According to r2SCAN+D3(BJ)-ATM, Mg$_{2}$Cd$_{2}$CaZnS$_{6}$ in Cm, monoclinic has an E$_{f}$ of -1.37 eV per atom.

According to MACE-MPA-0 (machine-learned potential), In$_{2}$Cu in Fm$\bar{3}$m, cubic (P = 20 GPa, initial space group I4/mmm) has an enthalpy with the Fm$\bar{3}$m phase taken as zero of 0.00 meV/atom.

At the MACE-MPA-0 (machine-learned potential) level, Zr$_{2}$TiMoSi$_{8}$ in P2, monoclinic shows a bulk modulus B$_{0}$ of 168 GPa.

At the DFT-PBE level, ZrGeO$_{4}$ in P4/mmm, tetragonal shows a density of 6.042 g/cm3, a mean nearest-neighbour distance of 2.148 Å, a cell length a of 3.536 Å, a c of 5.009 Å and an average distance from the Ge site to its 8 nearest neighbors of 2.138 Å.

At the rev-vdW-DF2 level, ZnCdPbO$_{3}$ in P4mm, tetragonal shows a density of states N(E) averaged over approximately E$_{F}$ ± 0.4 eV of 0.072 states/eV per atom.

At the DFT-PBE level, Ti2PBr in P-6m2 (+2% biaxial strain in the (0001) plane, other dimensions held) shows a mean nearest-neighbour distance of 2.567 Å, a shortest bond length from P to its first coordination sphere of 2.483 Å and a longest P–neighbour distance in the first coordination sphere of 2.483 Å.

According to WC, Zn$_{2}$SO in Cm, monoclinic (shear strain of +4.5% between the [001] and [100] directions) has an average electron effective mass of 0.16 mₑ.

According to PBEsol+SOC, MoAlN$_{2}$ in P4/mmm, tetragonal (lattice fixed to that of MoVN$_{2}$) (remark: doubtful) has a density of states N(E) averaged over approximately E$_{F}$ ± 0.2 eV of 0.506 states/eV per atom.

At the DFT-PBEsol level, CuAgAl$_{2}$Se$_{4}$ in I$\bar{4}$, tetragonal (ε$_{biax}$ = +2% in the (001) plane, all other strains zero) shows an average electron effective mass of 0.10 mₑ.

At the CHGNet 0.3.0 (machine-learned potential) level, β-MoGe2 in I4/mmm (-0.5% biaxial strain in the (001) plane) (remark: without LO-TO splitting) shows an ω$_{max}$(Γ) of 167 1/cm.

According to PBE+U, rhodochrosite (MnCO3) in R-3c (+0.5% uniaxial strain along [11-20]) has a calculated E$_{g}$^dir of 4.194 eV.

At the DFT-PBEsol level, In$_{3}$GaP$_{4}$ in Pmm2, orthorhombic shows a mean atomic volume of 24.0 A^3/atom.

At the DFT (LDA) level, zinc-blende PbSe shows an E$_{f}$ of -0.22 eV per atom. As measured, PbSe (Fm-3m) has a formation enthalpy of -102.9 kJ/mol, or -0.5332 eV/atom (298 K).

At the DFT-PBE level, LuFe$_{2}$O$_{4}$ in C2/m, monoclinic (ε$_{biax}$ = -2% in the (001) plane) shows a cell length a of 5.750 Å, a lattice constant b of 3.365 Å, a c of 8.960 Å, a density of 6.900 g/cm3, a mean nearest-neighbour distance of 1.985 Å and a shortest bond length from Fe to its first coordination sphere of 1.920 Å. Measurements on LuFe2O4 (C2/m) find a = 5.956, b = 3.437, c = 8.643 Å (synchrotron X-ray and neutron powder diffraction, on the paper's own axes).

According to PBE+D3(BJ), VHfSSe3 in P3m1 (-1% uniaxial strain along [11-20]) has a density of states N(E) averaged over approximately E$_{F}$ ± 0.2 eV of 0.312 states/eV per atom, a near-E$_{F}$ spin polarization of 56.03 %, a maximum spin magnetic moment on a single atom of 1.146 μB, a strain-induced change in total energy of 0.780 meV/atom and a uniaxial normal stress (compression negative) of -1.089 GPa.

At the DFT-PBE level, Ta$_{4}$WC$_{5}$ in I4/m, tetragonal (ε_[001] = +3%, uniaxial) shows a mean transverse normal strain of -0.548 %.